[PBEsol] Zr-W-Al compound ZrWAl₆ (C2/m, No. 12): unit-cell edge length a = 9.396 Å, cell parameter along the b axis = 3.844 Å, lattice constant c = 7.700 Å, density = 5.708 g/cc, mean nearest-neighbor separation = 2.699 Å, conventional-cell β = 113.9 deg
[PBEsol] B1 tantalum monocarbide: unit-cell edge length a = 4.440 Å, density = 14.64 g/cc, mean nearest-neighbor separation = 2.220 Å, shortest center-to-vertex distance in the Ta coordination polyhedron = 2.220 Å, largest Ta–ligand distance in the first coordination shell = 2.220 Å [observed: a = 4.45 Å, density 14.5 g/cm³ (cubic, 293 K)]
[PBEsol] Fe-Pt-Ni compound FePtNi₆ (Cmcm, No. 63): unit-cell edge length a = 7.103 Å, cell parameter along the b axis = 10.02 Å, lattice constant c = 5.021 Å, density = 11.21 g/cc, mean nearest-neighbor separation = 2.469 Å, shortest center-to-vertex distance in the Fe coordination polyhedron = 2.458 Å
[PBE] alpha-scandium, at 3 GPa: unit-cell edge length a = 3.267 Å, lattice constant c = 5.069 Å, density = 3.187 g/cc, mean nearest-neighbor separation = 3.159 Å, shortest center-to-vertex distance in the Sc coordination polyhedron = 3.159 Å, largest Sc–ligand distance in the first coordination shell = 3.267 Å [observed: Sc (P63/mmc) at ambient pressure: a = 3.31, c = 5.27 Å (293 K); Sc (α, P63/mmc) at ambient pressure: density 2.989 g/cm³ (273 K)]
[PBE] potassium lanthanum palladium oxide (KLaPdO₃) (C2/m, No. 12), -0.8% biaxial strain in the (010) plane: unit-cell edge length a = 13.40 Å, cell parameter along the b axis = 4.015 Å, lattice constant c = 7.565 Å, density = 5.629 g/cc, mean nearest-neighbor separation = 2.205 Å, shortest center-to-vertex distance in the Pd coordination polyhedron = 2.023 Å
[PBEsol] AsNa₆PS₄Se₄ (P1, No. 1), +0.5% biaxial strain in the (001) plane: unit-cell edge length a = 7.126 Å, cell parameter along the b axis = 7.156 Å, lattice constant c = 7.129 Å, density = 3.145 g/cc, mean nearest-neighbor separation = 2.449 Å, shortest center-to-vertex distance in the S coordination polyhedron = 2.055 Å
[PBEsol] Ge₂LiNaO₁₀Ta₂ (C2, No. 5), at 4 GPa: unit-cell edge length a = 6.409 Å, cell parameter along the b axis = 8.914 Å, lattice constant c = 7.273 Å, density = 6.086 g/cc, mean nearest-neighbor separation = 1.844 Å, shortest center-to-vertex distance in the Ta coordination polyhedron = 1.938 Å
[PBE] HfZrO₄ (hafnium zirconate) (Pc, No. 7), -1.5% biaxial strain in the (100) plane: unit-cell edge length a = 5.224 Å, cell parameter along the b axis = 5.138 Å, lattice constant c = 5.272 Å, density = 7.946 g/cc, mean nearest-neighbor separation = 2.078 Å, shortest center-to-vertex distance in the O coordination polyhedron = 2.043 Å
[r2SCAN] rock-salt caesium chloride (Fm3̄m, No. 225), at 2 GPa: unit-cell edge length a = 6.762 Å, density = 3.616 g/cc, mean nearest-neighbor separation = 3.381 Å, shortest center-to-vertex distance in the Cl coordination polyhedron = 3.381 Å, largest Cl–ligand distance in the first coordination shell = 3.381 Å, volume change = -9.949 % [observed: CsCl (halite type, Fm-3m) at ambient pressure: a = 7.02 Å (high-temperature phase), density 3.23 g/cm³ (high-temperature phase)]
[r2SCAN] CSi₁₁ (Pm, No. 6): unit-cell edge length a = 6.456 Å, cell parameter along the b axis = 3.721 Å, lattice constant c = 9.130 Å, density = 2.430 g/cc, mean nearest-neighbor separation = 2.201 Å, conventional-cell β = 90.05 deg
[PBEsol] lithium lanthanum zinc germanide (LiLaZn₄Ge₄) (P4mm, No. 99), +1.5% uniaxial strain along [110]: unit-cell edge length a = 4.243 Å, lattice constant c = 10.48 Å, density = 6.142 g/cc, mean nearest-neighbor separation = 2.600 Å, shortest center-to-vertex distance in the Ge coordination polyhedron = 2.381 Å, largest Ge–ligand distance in the first coordination shell = 2.604 Å
[r2SCAN+D3(BJ)] orthorhombic antimony(III) selenide, +2% biaxial strain in the (100) plane: unit-cell edge length a = 11.79 Å, cell parameter along the b axis = 4.066 Å, lattice constant c = 11.76 Å, density = 5.662 g/cc, mean nearest-neighbor separation = 2.639 Å, shortest center-to-vertex distance in the Se coordination polyhedron = 2.595 Å [observed: Sb2Se3 (orthorhombic, Pnma): a = 11.775, b = 3.975, c = 11.626 Å (300 K, Pnma setting, powder XRD, on the paper's own axes); unstrained Sb2Se3 (antimonselite, Pnma): density 5.88 g/cm³]